DFT results

PBEsol run on Zr3Ti3NiAl2 in Amm2 finished: atomic volume = 17.8 Å^3/atom
PBEsol run on Mg3ZnCd2S3Se3 in Cm finished: formation energy = -0.97 eV per atom
LDA run on AgCoSb₂ in P-3m1 finished: incompressibility = 111 GPa
PBEsol run on monoclinic zirconia, (001) slab, thickness t = 10.6 Å (remark: doubtful: a label or description may not fit the structure that was computed) finished: EA = 3.30 eV; vs experiment: ZrO2 (phase not stated): electron affinity 2.07 eV
HSE06@PBE run on magnesite (magnesium carbonate) in R-3c finished: calculated maximum bandgap in the neighbourhood of the Fermi energy = 7.172 eV, calculated electronic gap between occupied and empty levels = 7.172 eV
LDA run on Si₄GeC₃ in P-43m finished: atomic volume = 12.5 Å^3/atom
PBEsol run on niobium phosphide (NbP) in I4₁md, (110) slab, thickness t = 8.2 Å finished: ionization potential = 4.01 eV
PBEsol run on D019 SnMn₃, gallium-on-tin substitution, substituted fraction x = 1/6 finished: electronic DOS in a window of about ±0.4 eV centered on the Fermi energy = 1.342 states/eV per atom, spin polarisation of the electronic states near the Fermi level = 31.32 %, M_tot per cell = 29.54 μB, largest local magnetic moment (spin contribution) = 1.681 μB
PBEsol run on ordered SnS₁.₅Te₀.₅ in R-3m, neutral hydrogen in an interstitial position, 24-atom supercell finished: maximum atomic displacement in the host lattice = 0.366 angstrom
GFN1-xTB (tight binding) run on B₄P₂AsSb in Pmm2 finished: atomic volume = 13.3 Å^3/atom
PBE run on titanium dioxide (TiO₂) in P4₂/nmc finished: atomic volume = 10.2 Å^3/atom; vs experiment: TiO2 (P42/mnm): volume 10.40 Å³/atom (diffraction)
PBEsol run on Y4InN5 in Immm, (010) surface, 7.3 Å film finished: calculated band gap = 0.76 eV
PBEsol run on K in Im-3m, (110) surface, 14.9 Å film (remark: doubtful: it includes the strain energy of another functional's geometry) finished: surface formation energy = 0.12 J/m^2; vs experiment: K (Im-3m): mean surface energy 0.12 J/m²
LDA run on In4PbTe3 in I4/mcm (remark: doubtful: it includes the strain energy of another functional's geometry) finished: formation energy = -0.17 eV per atom
PBE run on Hf₂S₃O in P2₁, (001) slab, thickness t = 6.6 Å finished: ionization potential = 5.91 eV
r2SCAN run on Au4As5P in Cm finished: density ρ = 8.963 g cm⁻³, average nearest-neighbor distance = 2.399 angstrom, lattice constant a = 6.138 angstrom, b = 15.31 angstrom, c lattice constant = 4.985 angstrom, conventional-cell β = 109.3 deg